Computed values

Formula; Symmetry; System; Functional; Remark; Result; experiment
hexagonal Ni₃Mo₂P (101̄0) surface; P6₃/mmc, hexagonal; d_slab = 4.1 Å; GGA-PBEsol; -; density of states within about 0.2 eV of the Fermi level 1.233 states/eV per atom; -
orthorhombic Sb₂Te₃ (0 1 0) surface; Immm, orthorhombic; d_slab = 12.5 Å; GGA-PBEsol; doubtful; density of states within about 0.2 eV of the Fermi level 0.506 states/eV per atom; -
AgSe; -; (110) thin film, thickness of about 10 Å, with substitution of the outermost Se by Te; GGA-PBE; -; density of states within about 0.2 eV of the Fermi level 0.872 states/eV per atom; -
L10 FeNi; -; -; r²SCAN; -; "density of states within about 0.2 eV of the Fermi level 0.601 states/eV per atom; mean Fermi velocity 5.244 10⁵ m/s; spin polarisation near the Fermi level -55.00 %; largest spin moment on one atom 2.948 μB"; FeNi (alloy, Fm-3m): ordered moment = 2.6 μB (for Fe, neutron diffuse scattering)
cubic PdSe₂ (1 1 1) surface; Pa3̄, cubic; d_slab = 10.9 Å; GGA-PBEsol; -; density of states within about 0.2 eV of the Fermi level 0.704 states/eV per atom; -
AuIn2; -; (111) film, about 11 Å thick; DFT-LDA; -; density of states within about 0.2 eV of the Fermi level 0.422 states/eV per atom; -
cubic TlMg₂Ba (1 1 0) surface; Fm3̄m, cubic; d_slab = 5.4 Å; r²SCAN; doubtful; density of states within about 0.2 eV of the Fermi level 0.780 states/eV per atom; -
InAg; -; (100) thin film, thickness t ≈ 7 Å (ordered-cell indices), Sn substitution at the outermost In sites; r²SCAN; -; density of states within about 0.2 eV of the Fermi level 0.545 states/eV per atom; -